Simulation summary

We ran DFT-r2SCAN on NiCo3 (I4/mmm, #139) and found that its mean atomic volume is 10.7 Å^3/atom.

When Hf2AgSe4 (P2/m, #10) is calculated with r²SCAN+rVV10, the mean atomic volume is 24.1 Å^3/atom.

When ZrGdO4 (P1, #1) is calculated with DFT-r2SCAN, the mean atomic volume is 13.1 Å^3/atom.

When wurtzite copper hydride is calculated with DFT-r2SCAN, the mean atomic volume is 7.9 Å^3/atom. In the lab, it shows a volume of 8.36 Å³/atom (diffraction).

When ZnNi2MoP3 (Pm, #6) is calculated with r²SCAN+rVV10, the mean atomic volume is 13.4 Å^3/atom.

We ran r²SCAN+rVV10 on Ta2MnMgSe6 (P1, #1) and found that its mean atomic volume is 21.9 Å^3/atom.

When Pd2VGe3 (Pmc21, #26) (no spin) is calculated with DFT-r2SCAN, the mean atomic volume is 15.4 Å^3/atom.

When NiCrSi2 (C2/m, #12) is calculated with DFT-r2SCAN, the mean atomic volume is 12.6 Å^3/atom.

When TiNi2Te3 (P21/m, #11) is calculated with r²SCAN+rVV10, the mean atomic volume is 22.6 Å^3/atom.

When VY2LiN4 (P21, #4) (no spin) is calculated with DFT-r2SCAN, the mean atomic volume is 13.8 Å^3/atom.

We ran r²SCAN+rVV10 on BiAuKRb (P21/m, #11) and found that its mean atomic volume is 36.2 Å^3/atom.

When ScSi3N5 (P21/m, #11) is calculated with DFT-r2SCAN, the mean atomic volume is 10.8 Å^3/atom.

We ran r²SCAN+rVV10 on Al5BiP4 (Cm) and found that its mean atomic volume is 21.4 Å^3/atom.

When (N3S4)(NO3) (P21/c) is calculated with HSE06+D3, the mean atomic volume is 16.1 Å^3/atom. In the lab, it shows a volume of 16.30 Å³/atom (diffraction).

When Sn2ZrHfO6 (R3, #146) is calculated with r²SCAN+rVV10, the mean atomic volume is 17.1 Å^3/atom.

When Mn3Co4Ge (I4/mmm) is calculated with DFT-r2SCAN, the mean atomic volume is 11.5 Å^3/atom.

We ran r²SCAN+rVV10 on Be4As2Te (P42/nmc, #137) and found that its mean atomic volume is 16.8 Å^3/atom.

We ran DFT-r2SCAN on V4C (I41/amd) and found that its mean atomic volume is 11.8 Å^3/atom.

We ran DFT-HSE06 on BaSrTc2O6 (P4/mmm) and found that its mean atomic volume is 12.6 Å^3/atom.

When AlGe2N3 (Pca21, #29) is calculated with r²SCAN+rVV10, the mean atomic volume is 12.5 Å^3/atom.

We ran DFT-HSE06 on ScAl2N3 (Cmc21) and found that its mean atomic volume is 11.5 Å^3/atom.

When Zn4CO (P21, #4) is calculated with DFT-r2SCAN, the mean atomic volume is 14.0 Å^3/atom.

When NbCo3P2 (Amm2) is calculated with r²SCAN+rVV10, the mean atomic volume is 11.6 Å^3/atom.

We ran DFT-r2SCAN on Sn5GaSr (Cmc21, #36) and found that its mean atomic volume is 30.2 Å^3/atom.